{"formula": "GeSiO4", "sg": "Cmmm", "xc": "r2SCAN", "remark": "without LO-TO splitting", "highest zone-center phonon frequency [cm⁻¹]": 906}
{"formula": "ordered HgS0.25Se0.75", "sg": "P3m1", "xc": "Stillinger-Weber (force field)", "remark": "without LO-TO splitting", "highest zone-center phonon frequency [cm⁻¹]": 336}
{"formula": "AgCu3Ba2O4", "sg": "C2/m", "case": "ε_[010] = +1%, uniaxial", "xc": "PBEsol", "remark": "without LO-TO splitting", "highest zone-center phonon frequency [cm⁻¹]": 625}
{"formula": "ZrTa", "sg": "P4/nmm", "xc": "vdW-DF-cx", "remark": "without LO-TO splitting", "highest zone-center phonon frequency [cm⁻¹]": 186}
{"formula": "Mn2B2Si", "sg": "Cmmm", "case": "(001) in-plane biaxial strain of -2.4%", "xc": "PBEsol", "remark": "without LO-TO splitting", "highest zone-center phonon frequency [cm⁻¹]": 1023}
{"formula": "Al6BSb7", "sg": "R3m", "xc": "PET-OMat-S (machine-learned potential)", "remark": "without LO-TO splitting", "highest zone-center phonon frequency [cm⁻¹]": 521}
{"formula": "CdZnLa2Cs2S6", "sg": "Amm2", "xc": "PBEsol", "remark": "without LO-TO splitting", "highest zone-center phonon frequency [cm⁻¹]": 306}
{"formula": "Zn6Se5O", "sg": "Pm", "xc": "r2SCAN", "remark": "without LO-TO splitting", "highest zone-center phonon frequency [cm⁻¹]": 449}
{"formula": "In6N2PAs3", "sg": "P3m1", "xc": "MACE-MPA-0 (machine-learned potential)", "remark": "without LO-TO splitting", "highest zone-center phonon frequency [cm⁻¹]": 518}
{"formula": "hexagonal Gd2O3", "sg": "P-3m1", "case": "-3.6% biaxial strain in the (10-10) plane", "expt.": "unstrained Gd2O3 (Ia-3): highest zone-centre phonon 569 cm⁻¹ (powder, Raman)", "xc": "rigid-ion Morse (force field)", "remark": "without LO-TO splitting", "highest zone-center phonon frequency [cm⁻¹]": 494}
{"formula": "BaAl2PtSi", "sg": "I4mm", "xc": "PET-OMAD-S (machine-learned potential)", "remark": "without LO-TO splitting", "highest zone-center phonon frequency [cm⁻¹]": 302}
{"formula": "HgCd2MgTe4", "sg": "P-42m", "xc": "SG4", "remark": "without LO-TO splitting", "highest zone-center phonon frequency [cm⁻¹]": 248}
{"formula": "Si", "sg": "Ia-3", "case": "at 4 GPa", "expt.": "Si (diamond cubic, Fd-3m) at ambient pressure: highest zone-centre phonon 520.4 cm⁻¹ (Raman spectroscopy)", "xc": "PBEsol", "remark": "without LO-TO splitting", "highest zone-center phonon frequency [cm⁻¹]": 496}
{"formula": "IrRhCdGa", "sg": "F-43m", "xc": "PBEsol", "remark": "without LO-TO splitting", "highest zone-center phonon frequency [cm⁻¹]": 213}
{"formula": "AgLiNaP", "sg": "F-43m", "xc": "PET-MAD-S 1.6 (machine-learned potential)", "remark": "without LO-TO splitting", "highest zone-center phonon frequency [cm⁻¹]": 277}
{"formula": "PtRh5", "sg": "P4/mmm", "case": "lattice parameters set to Pd5Pt values", "xc": "PET-OMAD-S (machine-learned potential)", "remark": "without LO-TO splitting", "highest zone-center phonon frequency [cm⁻¹]": 192}